DFT results

Formula, Symmetry, System, Theory, Remark, Calculated smallest direct gap [eV], observed
GaSc2AlN4, P2/m, -, r²SCAN, -, 1.514, -
HfSiO4, F-43m, -, GW (G0W0 from PBE), -, 7.036, -
NaYAsBr, R3m, -, PBEsol0, -, 3.507, -
ilmenite-type CaSnO3, -, +1% uniaxial strain along [0001], RPBE, -, 3.581, -
Na6S5O, P31m, -, HSE06@PBE, -, 2.511, -
Ta2O5, Cmmm, +1.6% uniaxial strain along [100], GLLB-SC, -, 4.956, "unstrained Ta2O5 (Amm2): band gap 4.0 eV (powder, diffuse reflectance)"
CaMg2Sb2, P-3m1, "+2.4% uniaxial strain along [1-100], other dimensions held", PBE0@PBE, -, 2.395, -
Li2NbBiO6, R3, "-2.4% uniaxial strain along [1-100], other dimensions held", HSE06@PBE, -, 3.031, -
WMo3Se2Te6, P3m1, +1.5% biaxial strain in the (0001) plane, PBEsol, -, 0.569, -
CdP4, P2_1/c, +0.75% uniaxial strain along [001], PBE, -, 0.518, "unstrained CdP4 (monoclinic, P21/c): band gap 1.15 eV (polycrystal, thermal gap from electrical measurements, resistivity and Hall constant)"
GeSiO4, P321, "-2.4% biaxial strain in the (0001) plane, other dimensions held", PBE, -, 3.676, -
LaScO3, P3m1, -, RPBE, -, 3.588, LaScO3 (Pnma): band gap 6.0 eV (onset of optical conductivity)
MgZn5O6, R3, -, PBE+D3(BJ), -, 1.130, -
AlPS4, I222, "+2.4% biaxial strain in the (001) plane, other dimensions held", HSE06, -, 3.788, -
MgV2O6, C2/m, at 8 GPa, LDA, -, 2.469, -
Ag2ZrWO6, R-3, -, PBE, -, 1.650, -
Al2SeS, R3m, -, HSE06@PBE, -, 3.267, -
WSTe, P-6m2, at 3 GPa, LDA, doubtful: the gap is so narrow that the bands may be crossed or inverted, 0.384, -
Ba2PbTiO6, Pmm2, -1.2% uniaxial strain along [100], r²SCAN, -, 1.163, -
BN, P-6m2, -, GFN1-xTB (tight binding), -, 3.972, "BN (hexagonal (h-BN), P63/mmc): smallest direct gap 6.4 eV (film, 300 K, photocurrent spectroscopy)"
CdSnO2, P4/nmm, -, rev-vdW-DF2, -, 1.314, -
CuGaC2O6, R-3, -, PBEsol, -, 0.719, -
CuInPCl, I2_12_12_1, -, PW91, -, 0.451, -
Ba2AlTaO6, Fm-3m, -, PBE, -, 3.640, -
Hf3S4Se2, P-3m1, P-3m1 order with 17% unlike pairs, GLLB-SC, -, 1.604, -
ScGa2Y3N6, C2/m, -, rSCAN, -, 1.730, -
galena (PbS), -, -, PBEsol, -, 0.196, "smallest direct gap 0.41 eV (rocksalt, 300 K)"
GaBP2, P3m1, -1.6% biaxial strain in the (0001) plane, HSE06@PBE, -, 2.001, -
MgCdSSe, P3m1, +1.2% biaxial strain in the (10-10) plane, PBEsol+D3(BJ), -, 1.135, -
Mg2ZrTiO6, P4/mmm, -, HSE06, -, 2.488, -
Li3In2CoO6, C2/m, -, LDA, -, 1.038, -
SnSe, -, free-standing 2D crystal, MS2, -, 0.821, -